Simulation summary

Compound & Symmetry & System & Method & Remark & Work function [eV] & lab value \\
\hline
Ti2GaSi & - & (010) thin film, approximately 10 Å thick, indexed in the ordered unit cell, with Cd on the outermost Ga sites & PBEsol & - & 4.29 & - \\
Ni3In2Sb2 (010) surface & Cm & 10.2 Å thick film & r²SCAN & - & 4.53 & - \\
MgAg (10-10) surface & R-3m & 3.5 Å thick film & PBEsol & - & 3.79 & - \\
fcc copper (110) surface & - & 7.5 Å thick film & LDA & - & 4.81 & work function 4.48 eV (fcc, single crystal, (110) face, photoemission) \\
ZrNiSi2 (010) surface & Pmn21 & 11.4 Å thick film & PBE & - & 3.41 & - \\
hexagonal close-packed ruthenium metal (10-10) surface & - & 11.6 Å thick film & PBEsol & - & 4.91 & work function 4.6 eV (single crystal, (10-10) face, recommended from several methods) \\
Ni3Cd2Sn2 (110) surface & C2/m & 8.0 Å thick film & PBEsol & - & 4.15 & - \\
ZrNiGe2 (100) surface & Pmn21 & 7.8 Å thick film & RPBE & - & 3.89 & - \\
In (indium) & I4/mmm & (001)-oriented surface, 11.6 Å thick film & PBE & - & 3.94 & In (I4/mmm): work function 4.02 eV \\
C11b niobium disilicide (001) surface & - & 4.1 Å thick film & r²SCAN & - & 4.36 & NbSi2 (P6222): work function 4.2 eV \\
FeB-type titanium monosilicide (010) surface & Pnma & 5.4 Å thick film & PBE & - & 4.04 & - \\
Ti2CN (110) surface & P4/mmm & 8.5 Å thick film & LDA & - & 3.87 & - \\
TiNbO4 (010) surface & Cmmm & 6.8 Å thick film & PBE+U & - & 3.88 & - \\
Hf2SSe2Te & Pm & 2D form, 3 layers thick & LDA & doubtful & 5.20 & - \\
VReSi4 (100) surface & C2/m & 3.9 Å thick film & PBE & - & 4.50 & - \\
PdNiSi2 & Pmn21 & (100) surface, 11.9 Å film & PBEsol & - & 4.75 & - \\
ZrTiGeSi3 (100) surface & C2 & 10.9 Å thick film & r²SCAN & - & 4.02 & - \\
PdSe2 (palladium diselenide) & Pa-3 & (001)-oriented surface, 9.4 Å thick film & r²SCAN & - & 4.96 & PdSe2 (puckered pentagonal layered, Pbca): work function 4.88 eV (film, 20 layers, Kelvin probe force microscopy) \\
LaCd & - & (110) thin film, thickness ≈ 11 Å, Zn substituted for the outermost Cd & AM05 & - & 2.13 & - \\
MoNiSi (110) surface & F-43m & 7.9 Å thick film & r²SCAN & doubtful & 4.83 & - \\
Ni2GeSi & P21/m & (010) surface, 5.1 Å film & PBE & - & 4.34 & - \\
breithauptite (NiSb) & P63/mmc & (10-10) surface, 10.3 Å film & PBE & - & 4.46 & - \\
RhCo & P-6m2 & (11-20) surface, 9.3 Å film & PBEsol & - & 4.59 & - \\
AlSb (aluminum antimonide) & - & (100) thin film, thickness ≈ 14 Å, Bi substituted for the outermost Sb & PBE & - & 4.01 & - \\